r2SCAN run on CuMnNaS2 in P3m1, No. 156 finished: degree of spin polarisation of a current flowing in the best direction = 0.0 %, largest altermagnetic band splitting = 0.00 eV, mean altermagnetic band splitting = 0.000 eV
r2SCAN run on ZrCoGeH in P4/nmm finished: shear modulus G = 101 GPa, E = 250 GPa
r2SCAN+rVV10 run on GeHgO4Tl2 in I-42m, No. 121 finished: theoretical energy band gap = 1.2 eV
the learned potential PET-MAD, at its own relaxed structure and not DFT's run on PbRe2O6 in P4/mmm finished: volume from machine-learning force field relaxation without DFT refinement = 12.90 Å³ per atom, formation energy of the structure optimised solely with a machine-learnt potential = -1.577 eV per atom, energy above hull after MLIP-only relaxation = 61 meV per atom
r2SCAN run on HgLi2S2 in P-4m2, No. 115 finished: total magnetic moment per atom = 0.0 μB/atom
r2SCAN run on WMo2Si6 in C222 finished: density = 7.55 g cm⁻³, ΔE vs. competing phases = 42 meV per atom, DOS(EF) = 0.006 per eV per atom
PBE run on Bi3GdLi5 in R-3m, No. 166 finished: formation energy from the elements = -0.6 eV per atom
HSE06 run on CoF3He in I4/mcm, No. 140 finished: theoretical energy band gap = 4.1 eV
r2SCAN run on BCo6HfP3 in P-6m2, No. 187 finished: K0 = 244 GPa
HSEsol run on Cs3Cu3Sb2 in R-3m, No. 166 finished: theoretical smallest valence-to-conduction band separation at the same k-point = 1.88 eV, density = 5.11 g cm⁻³, ΔE vs. competing phases = 30 meV per atom
r2SCAN+rVV10 run on ordered Sr0.5Ca0.5S in P4/mmm, No. 123 finished: shear modulus G = 39 GPa, E = 96 GPa
r2SCAN run on marcasite LiO2 finished: density = 2.41 g cm⁻³, ΔE vs. competing phases = 40 meV per atom, cohesive energy Ec = 3.41 eV per atom
r2SCAN+D4 run on C4H2O2SCl2 in C2/c, No. 15 finished: V/N = 15 Å³ per atom [experimental value: volume 15.96 Å³/atom (296 K, diffraction)]
r2SCAN run on GeTc2Ti in Fm-3m, No. 225 finished: total magnetic moment per atom = 0.1 μB/atom
r2SCAN+D4 run on BrF2Sb in P2_1/c, No. 14 finished: density = 4.70 g cm⁻³, ΔE vs. competing phases = 26 meV per atom
r2SCAN run on FGdO in C2/m, No. 12 finished: total magnetic moment per atom = 0.0 μB/atom